Calculated properties

HSE06 predicts that AgInS2 (Pna21) has a computed direct band gap of 1.65 eV, a mass per unit volume of 4.79 g cm⁻³ and a decomposition energy (negative if stable) of -64 meV per atom. In the lab, AgInS2 (Pna21) shows a band gap of 1.98 eV (300 K, polarized electroreflectance). In the lab, AgInS2 (chalcopyrite, I-42d) shows a density of 4.97 g/cm³.

r2SCAN gives SrCaLa (P-3m1) a mass per unit volume of 3.24 g cm⁻³, an energy of cohesion of 2.59 eV/atom and a density of states at the Fermi energy of 0.56 per eV per atom.

r²SCAN+U predicts that double perovskite Ba2MnMoO6 (Fm-3m) has a m_net per magnetic atom (spins free to rotate) of 0.00 Bohr magnetons.

r²SCAN+rVV10 gives RbOsTaO6 (Imma) a magnetization M of 0.2 μ_B/atom.